Simulation summary

tetragonal zircon bismuth orthovanadate [No. 141] / DFT-r2SCAN / calculated band gap 2.85 eV
tetragonal LaAgGe2Al [#119] / DFT-HSE06 / calculated band gap 0.00 eV
SnGeBi$_4$Se$_8$ [No. 160] / AM05 / calculated band gap 0.38 eV
Mg$_5$Zr$_4$ [No. 139], under biaxial strain of +2% in the (110) plane, other dimensions fixed / TASK / calculated band gap 0.00 eV
N (elemental nitrogen) [No. 194] / r2SCAN50 / calculated band gap 13.21 eV [measured: N2 (Pa-3): optical gap = 8.5 eV (film, 6 K, VUV absorption)]
hexagonal strontium nickelate, ε_[1$\bar{1}$00] = -3%, uniaxial / DFT-HSE06 / calculated band gap 3.11 eV
In$_2$CrO$_6$ [No. 121] / r2SCAN0 / calculated band gap 3.91 eV
Zn$_2$HgSSe$_2$ [No. 36] / DFT-HSE06 / calculated band gap 1.66 eV
TaPtSi [No. 62], under biaxial strain of +0.75% in the (001) plane / DFT-HSE06 / calculated band gap 0.00 eV
Cu$_2$MgCl$_4$ [No. 39] / PBEsol0 / calculated band gap 3.52 eV
rock-salt mercuric sulfide [No. 225] / AM05 / calculated band gap 0.00 eV [measured: HgS (phase not stated): band gap = 2.0 eV (pigment vermilion)]
BaSrTi$_2$Sn$_4$O$_{12}$ [No. 107], under biaxial strain of +1% in the (001) plane / evGW0@r2SCAN / calculated band gap 3.35 eV